Calculated properties

orthorhombic In4Al2P5As (space group Pmm2, No. 25), point defect Ga_Al (site 1 of 2), 1 out of 4
functional: HSEsol
remark: doubtful
calculated widest DOS gap near the Fermi level E_F: 1.524 eV

monoclinic ordered Ge0.75Si0.25 (space group P21/m, No. 11), (001) biaxial strain ε = +2% (a {10-10} plane of the underlying hexagonal structure)
functional: HSE06
calculated widest DOS gap near the Fermi level E_F: 0.438 eV
calculated occupied-unoccupied gap: 0.438 eV

tetragonal Cs3MnI5 (space group I4/mcm, No. 140)
functional: r²SCAN
calculated widest DOS gap near the Fermi level E_F: 3.225 eV
calculated occupied-unoccupied gap: 3.225 eV

double perovskite Bi2MnNiO6 (space group P21/c, No. 14), point defect V_Ni[0], 40 atoms/cell
functional: HSE06
calculated widest DOS gap near the Fermi level E_F: 1.454 eV
calculated occupied-unoccupied gap: 0.206 eV
net spin magnetic moment per cell: 16 μB
largest on-site spin moment: 2.771 μB

tetragonal ordered Sn0.125Ge0.75Si0.125 (space group I-4, No. 82)
functional: evGW0@r2SCAN
calculated widest DOS gap near the Fermi level E_F: 0.698 eV
calculated occupied-unoccupied gap: 0.698 eV

cubic InGa6AlN8 (space group F-43m, No. 216), point defect Al_Ga[0], 32 atoms/cell
functional: DD-r2SCANH
calculated widest DOS gap near the Fermi level E_F: 3.053 eV
calculated occupied-unoccupied gap: 3.053 eV

Ba2V3O9 (space group P21), P substituting for V (site 1 of 3), 1 in 6
functional: HSE06
remark: doubtful
calculated widest DOS gap near the Fermi level E_F: 2.883 eV

tetragonal Ge2Si5 (space group I-4m2, No. 119), point defect Sn_Ge (site 2 of 2), 25% Sn substitution
functional: DD-RSH-CAM
calculated widest DOS gap near the Fermi level E_F: 0.592 eV
calculated occupied-unoccupied gap: 0.592 eV

orthorhombic Rb2VAs2 (space group Ibam, No. 72), point defect Ta_V, 1 out of 6
functional: HISS
remark: doubtful: the cells may be in different spin or electronic states, so their differences needn't come from the stated change
calculated widest DOS gap near the Fermi level E_F: 0.336 eV
calculated occupied-unoccupied gap: 0.336 eV
largest on-site spin moment: 1.836 μB

tetragonal Sr2SnO4 (space group P42/ncm, No. 138)
functional: HLE17
calculated widest DOS gap near the Fermi level E_F: 3.393 eV
calculated occupied-unoccupied gap: 3.393 eV
lab value: Sr2SnO4 (Cmce): optical gap = 4.6 eV (roughly, at an unstated temperature, by optical absorption)

monoclinic In3GaAl4Sb8 (space group Pm, No. 6), point defect V_In[0] (site 3 of 3), 32 atoms/cell
functional: HSE06
calculated widest DOS gap near the Fermi level E_F: 0.612 eV
calculated occupied-unoccupied gap: 0.000 eV

orthorhombic CdTe (space group Pmmn, No. 59)
functional: HSE06
calculated widest DOS gap near the Fermi level E_F: 1.542 eV
calculated occupied-unoccupied gap: 1.542 eV
lab value: CdTe (phase not stated): band gap = 1.5 eV (bulk crystal)

monoclinic ordered Cs0.4Li0.6Br (space group C2/m, No. 12), point defect Se_Br (4-fold site), 1 out of 15
functional: HSE06
calculated widest DOS gap near the Fermi level E_F: 2.625 eV
calculated occupied-unoccupied gap: 1.968 eV
net spin magnetic moment per cell: 1 μB
largest on-site spin moment: 0.532 μB

rhombohedral GaS (space group R-3m, No. 166), point defect B_S, 1 out of 14
functional: HSE06+D3(BJ)
calculated widest DOS gap near the Fermi level E_F: 1.674 eV
calculated occupied-unoccupied gap: 0.000 eV
lab value: GaS (3-layer polytype, R-3m): band gap = 2.55 eV (film, room-temperature photoluminescence)

SrSnGeO5 (space group C2/c), neutral Sn vacancy, 32-atom cell
functional: DD-r2SCANH
remark: doubtful
calculated widest DOS gap near the Fermi level E_F: 2.816 eV

rhombohedral YOCl (space group R-3m, No. 166)
functional: HSE06+D3
calculated widest DOS gap near the Fermi level E_F: 5.854 eV
calculated occupied-unoccupied gap: 5.854 eV

gamma-CuMoO4 (space group P-1)
functional: GW (G0W0@r2SCAN)
calculated widest DOS gap near the Fermi level E_F: 2.819 eV
calculated occupied-unoccupied gap: 2.819 eV

tetragonal ordered In0.5Ga0.5P (space group P-4m2, No. 115)
functional: LDA
calculated widest DOS gap near the Fermi level E_F: 0.887 eV
calculated occupied-unoccupied gap: 0.887 eV
lab value: In0.5Ga0.5P (alloy, F-43m): band gap = 1.85 eV (direct)

monoclinic ScIn3S6 (space group P21/m, No. 11), point defect V_S[0] (site 1 of 6), 40 atoms/cell
functional: PBE0
calculated widest DOS gap near the Fermi level E_F: 2.328 eV
calculated occupied-unoccupied gap: 2.328 eV

monoclinic Na3Mn2SbO6 (space group C2/m, No. 12), point defect Zn_Mn, 1 out of 6
functional: HSEsol
calculated widest DOS gap near the Fermi level E_F: 2.573 eV
calculated occupied-unoccupied gap: 2.573 eV
net spin magnetic moment per cell: 5 μB
largest on-site spin moment: 4.431 μB

orthorhombic Ca2SnS4 (space group Pbam, No. 55), point defect V_S[0] (next to 4 Ca and 1 Sn), 28 atoms/cell
functional: GW (G0W0@r2SCAN)
calculated widest DOS gap near the Fermi level E_F: 1.257 eV
calculated occupied-unoccupied gap: 1.257 eV
lab value: undoped Ca2SnS4 (orthorhombic): band gap = 2.32 eV

Cd2SnSe4 (space group I-4), Ti substituting for Sn, 1 in 5
functional: GGA-PBEsol
calculated widest DOS gap near the Fermi level E_F: 0.933 eV
calculated occupied-unoccupied gap: 0.933 eV

rhombohedral CsSrF3 (space group R-3c, No. 167)
functional: LDA
calculated widest DOS gap near the Fermi level E_F: 6.497 eV
calculated occupied-unoccupied gap: 6.497 eV

zincblende BAs, point defect Hg_B, 1 out of 16
functional: GGA-PBEsol
calculated widest DOS gap near the Fermi level E_F: 0.697 eV
calculated occupied-unoccupied gap: 0.000 eV
lab value: undoped BAs (cubic, F-43m): band gap = 1.81 eV